{"compound": "trigonal Mg4GeSiO8", "space_group": "P3m1", "system": "neutral germanium-on-magnesium antisite (site 1 of 2), 28-atom simulation cell, with respect to the elemental phases", "method": "PBE+D3", "remark": "doubtful: it includes the strain energy of another functional's geometry", "E_f [eV]": 5.0}
{"compound": "SrZrO3", "space_group": "Pnma", "measured": "formation enthalpy = -1768 kJ/mol (orthorhombic perovskite, powder, 298.15 K, emf third-law analysis combined with binary oxide data)", "method": "DFT-PBE", "enthalpy of formation [eV per atom]": -3.3}
{"compound": "trigonal InGaAl4N6", "space_group": "P3m1", "system": "neutral vacancy on the nitrogen sublattice (site 2 of 6), 36 atoms per supercell", "method": "DFT-PBEsol", "remark": "doubtful", "net spin magnetization integrated over the cell [μB]": 0.440, "largest atomic spin magnetic moment [μB]": 0.027}
{"compound": "orthorhombic PdSeS", "space_group": "Pca21", "system": "(100) facet, 5.7 Å slab", "method": "DFT-PBEsol", "E_surf [J/m²]": 0.8}